orthorhombic CuGe3Te4 (Cmmm)
functional: SCAN
computed band gap: 0.0 eV

monoclinic ScBP2 (Cm)
functional: r2SCAN+D3(BJ)+SOC
density of states within about 0.4 eV of the Fermi level: 0.194 states/eV per atom

trigonal ordered Si0.5Ge0.5 (P3m1), biaxially strained by +3% in the (0001) plane
functional: DFT-LDA
lowest optical phonon at the zone centre (negative if imaginary): 59.17 cm⁻¹

cubic SrTiO3 (Pm-3m)
functional: revPBE
volume: 12 Å³ per atom
experiment: volume 11.91 Å³/atom (diffraction)

tetragonal Ca2TiSnO6 (P4/mmm)
functional: LAK
remark: doubtful: it includes the strain energy of another functional's geometry
formation energy: -2.9 eV per atom

SnSSe, two-dimensional crystal, uniaxially strained in-plane by +1.5%, normal to a shortest lattice vector, remaining dimensions unchanged
functional: PW91
computed smallest direct gap: 1.351 eV

hexagonal ordered W0.5Mo0.5S2 (P-6m2)
functional: rev-vdW-DF2
remark: without LO-TO splitting
highest zone-center phonon frequency: 465 cm⁻¹

tetragonal Cd2ZnS3 (I-4m2), biaxially strained by +1.5% in the (001) plane
functional: AM05
computed smallest direct gap: 1.479 eV

trigonal YNdO3 (P3m1), at a pressure of 8 GPa
functional: DFT (PBE)
remark: doubtful: the cells may be in different spin or electronic states, so their differences needn't come from the stated change
largest spin moment on one atom: 2.813 μB

monoclinic SnGeO3 (C2/m)
functional: r2SCAN+D3(BJ)
shortest distance from Sn to its first shell of neighbours: 2.099 Å
longest distance from Sn to its first shell of neighbours: 2.136 Å

monoclinic TaNbGe2Si2 (Cm)
functional: DFT (PBE)
volume: 16 Å³ per atom

tetragonal AgYSi2O6 (P4/mmm), at a pressure of 4 GPa
functional: vdW-DF-C09
computed band gap: 2.7 eV

rutile (titanium dioxide), uniaxial [110] strain of +4.5%
functional: DFT-LDA
computed band gap: 1.9 eV
experiment: unstrained TiO2 (rutile, P42/mnm): band gap 3.0 eV (direct)

cubic Ni4Ti3Al (Im-3m)
functional: EAM (force field)
lowest optical phonon at the zone centre (negative if imaginary): 23.46 cm⁻¹

orthorhombic Ag5CuSn2 (Pmm2)
functional: r2SCAN meta-GGA
lattice constant a: 4.719 Å
lattice constant b: 5.897 Å
lattice constant c: 5.198 Å
density: 9.647 g/cm³
mean distance to the nearest neighbour: 2.887 Å

trigonal GaAl2PAs2 (P3m1), uniaxial [0001] strain of -1.5%
functional: DFT (PBE)
remark: doubtful
static dielectric constant: 12

orthorhombic ordered Ga0.25Al0.75Sb (Amm2)
functional: rev-vdW-DF2
volume: 30 Å³ per atom

AgH4YO4 (P2/m)
functional: PBE+D3(BJ)
mean electron effective mass: 0.43 electron masses

rhombohedral vanadium(III) oxide (V2O3) (R-3m), biaxially strained by +1.6% in the (0001) plane
functional: PET-MAD-S 1.6 (machine-learned potential)
volume: 18 Å³ per atom
experiment: unstrained V2O3 (R-3c): volume 9.91 Å³/atom (diffraction)

cubic TaCd3 (Pm-3m)
functional: r2SCAN meta-GGA
elastic constant C44: 67.63 GPa
Poisson's ratio (Hill average): 0.297
longitudinal speed of sound in a polycrystal: 4.070 km/s
transverse speed of sound in a polycrystal: 2.186 km/s
elastic Debye temperature: 270.6 K

HfTaNbC3 (P-3m1), P-3m1 order with 33% unlike pairs
functional: LAK
remark: doubtful: it includes the strain energy of another functional's geometry
formation energy: -0.8 eV per atom

rhombohedral In7GaAsSb7 (R3m), uniaxial [0001] strain of -2.4%
functional: DFT (PBE)
energy relative to the unstrained cell: 3.977 meV/atom
uniaxial stress, positive in tension: -1.508 GPa

monoclinic Mg2HgS2Se (Cm)
functional: MACE-MPA-0 (machine-learned potential)
shear modulus (Hill average): 16.73 GPa
Young's modulus (Hill average): 45.13 GPa
Poisson's ratio (Hill average): 0.348
longitudinal speed of sound in a polycrystal: 4.133 km/s
transverse speed of sound in a polycrystal: 1.993 km/s
elastic Debye temperature: 225.8 K

hexagonal SrFI (P63/mmc)
functional: DFT (PBEsol)
formation energy: -2.9 eV per atom

monoclinic Mg2HgZnTe4 (Cm)
functional: DFT (PBEsol)
remark: without LO-TO splitting
highest zone-center phonon frequency: 265 cm⁻¹

AlGaV2Se8 (C2), +1.5% biaxial strain in the (001) plane
functional: DFT (PBEsol)
volume: 26 Å³ per atom

rhombohedral Al2NP (R3m), +2.4% equibiaxial strain in (0001), other strain components zero
functional: vdW-DF-cx
energy relative to the unstrained cell: 12.97 meV/atom
mean in-plane stress, positive in tension: 5.429 GPa

rhombohedral yttrium orthoaluminate (YAlO3) (R-3c)
functional: DFT-LDA
volume: 10 Å³ per atom
experiment: YAlO3 (P63/mmc): volume 12.34 Å³/atom (diffraction)

cubic MoZn3 (Pm-3m)
functional: rev-vdW-DF2
remark: doubtful
mean Fermi velocity: 4.600 10⁵ m/s

trigonal CoRhAl (P3m1)
functional: DFT (PBEsol)
lattice constant a: 2.691 Å
lattice constant c: 6.002 Å
density: 8.328 g/cm³
mean distance to the nearest neighbour: 2.498 Å

orthorhombic HfZrN (Pmn21)
functional: PET-OMAD-S (machine-learned potential)
shear modulus (Hill average): 98.28 GPa
Young's modulus (Hill average): 246.8 GPa

rhombohedral NiAg (R-3m)
functional: DFT (PBEsol)
formation energy: 0.3 eV per atom